Ga(NH3)F3 (Aem2): theory against experiment

Volume. Calculations give 8.79 Å³/atom with r2SCAN+rVV10, 9.218 Å³/atom with PET-OMat-S+D3(BJ) (machine-learned potential), 8.979 Å³/atom with DFT-PBEsol, 8.743 Å³/atom with PBEsol+D3(BJ), 8.945 Å³/atom with DFT-r2SCAN, 9.505 Å³/atom with SevenNet-l3i5 (machine-learned potential), 8.99 Å³/atom with HSE06+D3 and 8.953 Å³/atom with WC. Experiment gives 9.14 Å³/atom (diffraction).